Q: What does PBEsol+DMFT give for a B dopant on a C site (site 1 of 3) in Ti₃MoC₃N (space group R3m) (1 out of 12)?
A: The highest long-lived on-site d-electron moment in the paramagnetic (PM) phase is 0.093 Bohr magnetons and the maximum equal-time d-shell moment is 1.727 Bohr magnetons.

Q: What does PET-OMat-S (machine-learned potential) give for IrCoNi₂Al₄ (space group I4mm) (remark: without LO-TO splitting)?
A: The top zone-centre optical mode is 369 cm^-1.

Task: estimate the PBEsol result for Zr substituting for Ta in TiTaMo2 (space group P4/mmm) (1 in 8).
Answer: density of states within about 0.4 eV of the Fermi energy 1.197 states/eV per atom

Task: estimate the HSE06 result for the Ti₂RuNiGe₂ (1 0 0) surface (space group Pmn2₁) (11.4 Å thick layer) (remark: doubtful: it includes the strain energy of another functional's geometry).
Answer: surface energy σ 2.22 J/m²

Task: estimate the r2SCAN result for a neutral Bi-on-In antisite defect in MgInBi (space group F-43m) (24 atoms/cell).
Answer: average outward movement of the atoms coordinating the defect site 0.023 angstrom and maximum host-atom displacement 0.023 angstrom

Task: estimate the PBEsol+DMFT result for the SmRuGe (1 0 0) surface (space group P4/nmm) (4.3 Å thick layer).
Answer: highest long-lived on-site d-electron moment in the paramagnetic (PM) phase 0.145 Bohr magnetons, maximum equal-time d-shell moment 1.483 Bohr magnetons and quasiparticle mass enhancement factor m*/m_b 1.093

Task: estimate the r2SCAN+rVV10 result for Al4Si4TeSe3 (space group Pm).
Answer: volume per atom 24.4 Å³ per atom

Q: What does PBEsol give for a neutral La monovacancy in Mg₅LaAg₄ (space group P4/mmm) (40 atoms/cell)?
A: The density of states within about 0.4 eV of the Fermi energy is 0.398 states/eV per atom.

Q: What does TM give for the RbMoTeO₆ (11-20) surface (space group P312) (8.0 Å thick layer)?
A: The density of states within about 0.2 eV of the Fermi energy is 0.218 states/eV per atom.

Task: estimate the HSE06 result for the PtFeO₂ (11-20) surface (space group R-3m) (8.3 Å thick layer) (remark: doubtful: it includes the strain energy of another functional's geometry).
Answer: surface energy σ 1.20 J/m²

Task: estimate the HSE06+D3(BJ) result for a Cd dopant on an In site (site 3 of 3) in In₃GaSe₄ (space group P-1) (1 out of 12) (remark: doubtful: it includes the strain energy of another functional's geometry).
Answer: substitution energy 1.01 eV

Q: What does PBEsol give for the (1 0 0) facet of VO₂ (vanadium(IV) oxide) (space group P-1) (4.6 Å thick layer)?
A: The theoretical energy band gap is 0.20 eV.
In the lab, bulk VO2 (P-1) shows a band gap of 0.6 eV (infrared micro-reflectance and micro-ellipsometry).

Q: What does r2SCAN give for a Mn dopant on a Co site in RuCo₂CuAl₄ (space group C2/m) (1 out of 8)?
A: The lattice parameter a is 5.644 angstrom, the cell length b is 5.645 angstrom, the cell parameter along the c axis is 6.749 angstrom, the mean dopant–neighbour distance over the 8 closest atoms is 2.452 angstrom and the volumetric strain based on volume per atom is 0.206 %.

Q: What does HSE06 give for the UAsS (1 0 0) surface (space group I4/mmm) (5.7 Å thick layer) (remark: doubtful: it includes the strain energy of another functional's geometry)?
A: The surface energy σ is 0.95 J/m².

Task: estimate the mBEEF result for a neutral Ag-on-Au antisite defect in AuAg₂Sn (space group P4/mmm) (relative to the pure elements, supercell of 32 atoms) (remark: doubtful: it includes the strain energy of another functional's geometry).
Answer: formation energy E_f 0.22 eV

Q: What does r2SCAN give for the FeNiB₂ (0 1 0) surface (space group P2₁/m) (6.0 Å thick layer) (remark: doubtful: it includes the strain energy of another functional's geometry)?
A: The surface energy σ is 2.77 J/m².